Computed values

At the r2SCAN+U level, CaIn2O4 (calcium indate) in Fd-3m shows a formation energy per atom of -2.33 eV atom⁻¹.
According to DFT-r2SCAN, Ag2In3 in P-3m1 has a formation energy per atom of 0.00 eV atom⁻¹.
According to DFT-HSE06, 4H-zinc sulfide has a formation energy per atom of -0.97 eV atom⁻¹. When ZnS (F-43m) is measured, the formation enthalpy is -205.98 kJ/mol (298 K, more stable of two crystalline forms).
According to r2SCAN+U, VO (vanadium monoxide) in Pmmn has a formation energy per atom of -2.12 eV atom⁻¹. When VO (face-centred cubic, Fm-3m) is measured, the formation enthalpy is -431.8 kJ/mol, or -2.238 eV/atom (298 K).
According to DFT-r2SCAN, PrPdAl in P-62m has a formation energy per atom of -0.81 eV atom⁻¹.
At the DFT-r2SCAN level, Zr4GeN2 in Cmcm shows a formation energy per atom of -1.42 eV atom⁻¹.
At the r2SCAN+rVV10 level, PbBiO2I (lead bismuth oxyiodide) in I4mm shows a formation energy per atom of -1.25 eV atom⁻¹.
At the DFT-HSE06 level, HgGa4Sb4Te in R3m shows a formation energy per atom of -0.25 eV atom⁻¹.
At the DFT-r2SCAN level, ReAlGe in I4mm shows a formation energy per atom of -0.26 eV atom⁻¹.
According to DFT-HSE06, Y5CuS4 in I4/m has a formation energy per atom of -1.80 eV atom⁻¹.
At the DFT-r2SCAN level, Th5AsS4 in Immm shows a formation energy per atom of -1.95 eV atom⁻¹.
According to DFT-r2SCAN, CaRhAl in Pbcm has a formation energy per atom of -0.72 eV atom⁻¹.
According to r2SCAN+U, CoPt3O6 in Cmmm has a formation energy per atom of -0.87 eV atom⁻¹.
At the DFT-r2SCAN level, La3RhSn in Pnma shows a formation energy per atom of -0.81 eV atom⁻¹.
At the DFT-r2SCAN level, AlTi2O5 in C2/m shows a formation energy per atom of -3.25 eV atom⁻¹.
According to DFT-r2SCAN, YRe2SiC in C2/m has a formation energy per atom of -0.55 eV atom⁻¹.
According to rev-vdW-DF2, HoO(NO3) in Aem2 has a formation energy per atom of -1.81 eV atom⁻¹.
According to DFT-r2SCAN, ilmenite-type magnesium metasilicate has a formation energy per atom of -2.96 eV atom⁻¹. Experiment gives MgSiO3 (R-3) a formation enthalpy of -3.128 eV/atom (akimotoite, 298 K).
At the DFT-r2SCAN level, Na2TeO3 in P21/c shows a formation energy per atom of -1.63 eV atom⁻¹. As measured, it has a formation enthalpy of -1003 kJ/mol.
According to r2SCAN+rVV10, PrCu2Sn2 in I4/mmm has a formation energy per atom of -0.47 eV atom⁻¹.
At the DFT-r2SCAN level, wurtzite-stannite copper cadmium germanium sulfide shows a formation energy per atom of -0.52 eV atom⁻¹.
At the DFT-r2SCAN level, Nd2NiO4 in P42/ncm shows a formation energy per atom of -2.90 eV atom⁻¹.
According to r2SCAN+rVV10, MgMnGa4Se8 in P-4 has a formation energy per atom of -0.85 eV atom⁻¹.
At the DFT-r2SCAN level, RaSc(BO3)F2 in P-62c shows a formation energy per atom of -3.54 eV atom⁻¹.
According to r2SCAN+rVV10, Bi4InSe7 in P-3m1 has a formation energy per atom of -0.44 eV atom⁻¹.
According to DFT-r2SCAN, CsAu2Sn2 in C2/m has a formation energy per atom of -0.32 eV atom⁻¹.
According to DFT-r2SCAN, Zr3Co8Ga in R3m has a formation energy per atom of -0.22 eV atom⁻¹.
At the DFT-r2SCAN level, MgTi4N5 in Immm shows a formation energy per atom of -1.81 eV atom⁻¹.
At the r2SCAN+rVV10 level, ordered Ag2Te0.5S2.5 in I4/m shows a formation energy per atom of -0.06 eV atom⁻¹.
At the r2SCANh level, FeVMoO7 in P-1 shows a formation energy per atom of -2.15 eV atom⁻¹.
At the rev-vdW-DF2 level, rhombohedral NdOF in R-3m shows a formation energy per atom of -3.93 eV atom⁻¹. In the lab, it shows a formation enthalpy of -1202 kJ/mol, or -4.152 eV/atom (powder, 298 K, oxide melt drop solution calorimetry).
According to DFT-r2SCAN, ErNiRh2B in P4/mmm has a formation energy per atom of -0.80 eV atom⁻¹.